Formula	Symmetry	System	Theory	Result	observed
WMo7N8	P-6m2	-0.8% biaxial strain in the (0001) plane	DFT-PBE	lattice constant a 2.836 Å; unit-cell parameter c 22.93 Å; ρ 10.06 g/cm3; average nearest-neighbor distance 2.154 Å; minimum first-shell distance around W 2.132 Å; longest W–neighbour distance in the first coordination sphere 2.132 Å	-
TaWN2	Imm2	biaxially strained by +1% in the (001) plane	DFT-PBE	lattice constant a 2.953 Å; length of lattice vector b 5.835 Å; unit-cell parameter c 5.012 Å; ρ 15.11 g/cm3; average nearest-neighbor distance 2.212 Å; minimum first-shell distance around Ta 2.228 Å	-
AuAg3	Cmmm	+1.5% uniaxial strain along [001]	DFT-PBE	lattice constant a 5.884 Å; length of lattice vector b 8.251 Å; unit-cell parameter c 2.951 Å; ρ 12.06 g/cm3; average nearest-neighbor distance 2.932 Å; minimum first-shell distance around Ag 2.932 Å	-
ordered Ge0.3Si0.7	Cm	-	DFT-PBE	lattice constant a 13.03 Å; length of lattice vector b 3.929 Å; unit-cell parameter c 9.623 Å; ρ 3.212 g/cm3; average nearest-neighbor distance 2.387 Å; β (conventional cell) 119.5 °	-
Na2PdC2	P-3m1	biaxially strained by +2.4% in the (0001) plane	DFT-PBEsol	lattice constant a 4.566 Å; unit-cell parameter c 5.201 Å; ρ 3.120 g/cm3; average nearest-neighbor distance 1.976 Å; minimum first-shell distance around C 1.270 Å; longest C–neighbour distance in the first coordination sphere 1.270 Å	unstrained Na2PdC2 (P-3m1): a = 4.464 Å (powder diffraction)
NaBiS2	R-3m	-	DFT-PBEsol	lattice constant a 4.013 Å; unit-cell parameter c 20.16 Å; ρ 5.245 g/cm3; average nearest-neighbor distance 2.841 Å; minimum first-shell distance around S 2.819 Å; longest S–neighbour distance in the first coordination sphere 2.907 Å	-
TiReSe3Te	P3m1	at 6 GPa	r²SCAN+D3(BJ)	lattice constant a 3.411 Å; unit-cell parameter c 12.15 Å; ρ 8.122 g/cm3; average nearest-neighbor distance 2.535 Å; average distance from the Ti site to its 6 nearest neighbors 2.607 Å	-
BaTi2HfO6	R32	-	DFT-PBEsol	lattice constant a 5.582 Å; unit-cell parameter c 13.30 Å; ρ 7.046 g/cm3; average nearest-neighbor distance 2.023 Å; minimum first-shell distance around Hf 2.023 Å; longest Hf–neighbour distance in the first coordination sphere 2.023 Å	-
B2 ZrRu	-	at 6 gigapascals	DFT-PBE	lattice constant a 3.232 Å; ρ 9.458 g/cm3; average nearest-neighbor distance 2.799 Å; minimum first-shell distance around Zr 2.799 Å; longest Zr–neighbour distance in the first coordination sphere 2.799 Å; volumetric change -3.017 %	ZrRu (Pm-3m) at ambient pressure: a = 3.253 Å (diffraction)
Ba2SrTi3O9	Amm2	-	DFT-PBEsol	lattice constant a 3.935 Å; length of lattice vector b 5.607 Å; unit-cell parameter c 16.84 Å; ρ 5.809 g/cm3; average nearest-neighbor distance 2.070 Å; minimum first-shell distance around Ti 1.875 Å	-
Ru2IrNiSi8	R3m	at 5 gigapascals	DFT-PBE	lattice constant a 3.833 Å; unit-cell parameter c 40.78 Å; ρ 6.506 g/cm3; average nearest-neighbor distance 2.389 Å; minimum first-shell distance around Ir 2.397 Å; longest Ir–neighbour distance in the first coordination sphere 2.517 Å	-
WSnS3Se	P3m1	-	rev-vdW-DF2	lattice constant a 3.503 Å; unit-cell parameter c 11.96 Å; ρ 6.238 g/cm3; average nearest-neighbor distance 2.523 Å	-
ordered In0.5Ga0.5Sb	P3m1	-	DFT-PBEsol	lattice constant a 4.443 Å; unit-cell parameter c 7.339 Å; ρ 5.667 g/cm3; average nearest-neighbor distance 2.694 Å; minimum first-shell distance around In 2.768 Å; longest In–neighbour distance in the first coordination sphere 2.813 Å	-
AgCrSe2	R3m	-	DFT-PBE	lattice constant a 3.753 Å; unit-cell parameter c 21.08 Å; ρ 6.158 g/cm3; average nearest-neighbor distance 2.547 Å; minimum first-shell distance around Cr 2.529 Å; longest Cr–neighbour distance in the first coordination sphere 2.583 Å	a = 3.69, c = 21.024 Å (4 K, diffraction)
SnGe3	P-4m2	+1% biaxial strain in the (110) plane	DFT-PBEsol	lattice constant a 4.173 Å; unit-cell parameter c 5.972 Å; ρ 5.377 g/cm3; average nearest-neighbor distance 2.537 Å; minimum first-shell distance around Sn 2.626 Å; longest Sn–neighbour distance in the first coordination sphere 2.626 Å	-
Na2Ni3NbO8	R-3m	-	PBE+U	lattice constant a 6.220 Å; unit-cell parameter c 15.06 Å	-
In2AlN3	P-3m1	under uniaxial strain of -2.4% in the [11-20] direction	DFT-PBEsol	lattice constant a 3.152 Å; unit-cell parameter c 15.65 Å; ρ 7.495 g/cm3; average nearest-neighbor distance 2.189 Å; minimum first-shell distance around N 2.083 Å; longest N–neighbour distance in the first coordination sphere 2.328 Å	-
ordered In0.5Al0.5As0.25P0.25Sb0.5	Pmm2	-	DFT-PBE	lattice constant a 4.301 Å; length of lattice vector b 4.362 Å; unit-cell parameter c 12.28 Å; ρ 4.564 g/cm3; average nearest-neighbor distance 2.584 Å; minimum first-shell distance around In 2.625 Å	-
Ba2CeZrO6	P4/mmm	+2.4% uniaxial strain along [110]	DFT-PBEsol	lattice constant a 6.152 Å; unit-cell parameter c 4.275 Å; ρ 6.180 g/cm3; average nearest-neighbor distance 2.295 Å; minimum first-shell distance around Ba 3.028 Å; longest Ba–neighbour distance in the first coordination sphere 3.076 Å	-
Cs2AuCuO2	C2/m	-	DFT-PBEsol	lattice constant a 10.61 Å; length of lattice vector b 5.840 Å; unit-cell parameter c 5.325 Å; ρ 5.630 g/cm3; average nearest-neighbor distance 2.245 Å; β (conventional cell) 93.00 °	-
GeHfCSn	R3m	at 1 gigapascals	DFT-PBEsol	lattice constant a 3.668 Å; unit-cell parameter c 20.88 Å; ρ 7.822 g/cm3; average nearest-neighbor distance 2.292 Å; minimum first-shell distance around Hf 2.188 Å; longest Hf–neighbour distance in the first coordination sphere 2.188 Å	-
calomel (HgCl)	-	-	r²SCAN+D3(BJ)	lattice constant a 4.442 Å; unit-cell parameter c 11.04 Å; ρ 7.196 g/cm3; average nearest-neighbor distance 2.458 Å	a = 4.46, c = 10.91 Å (HgCl type), density = 7.15 g/cm³ (tetragonal, 293 K)
Zr3Mn8Si	P3m1	ferromagnetic	DFT-PBEsol	lattice constant a 4.777 Å; unit-cell parameter c 7.930 Å; ρ 7.855 g/cm3; average nearest-neighbor distance 2.474 Å	-
KLiHfN2	P-4m2	-	DFT-PBE	lattice constant a 3.761 Å; unit-cell parameter c 6.194 Å; ρ 4.786 g/cm3; average nearest-neighbor distance 2.246 Å	-